Calculated properties

| crystal | symmetry | theory | bulk modulus B0 [GPa] | observed |
|---|---|---|---|---|
| Rb2ThSe3 | C2/m | r²SCAN+rVV10 | 32 | - |
| Y3Re5In | P63/mmc | r²SCAN | 178 | - |
| hexagonal Al3Zr5N | P6_3/mcm | r²SCAN | 120 | - |
| orthorhombic vanadium sesquioxide | Pbcn | r²SCAN | 233 | V2O3 (R-3c): bulk modulus = 197 GPa (powder, synchrotron X-ray diffraction in helium to 18.9 GPa) |
| cubic barium bismuthate | Pm-3m | r²SCAN+rVV10 | 127 | BaBiO3 (C2/m): bulk modulus = 157 GPa (high-pressure X-ray diffraction) |
| V2O(PO4) | I41/amd | r²SCAN+U | 174 | - |
| monoclinic AlLiSiS4 | Pc | r²SCAN+rVV10 | 36 | - |
| hexagonal Zr3TeSe2 | P-6m2 | r²SCAN | 116 | - |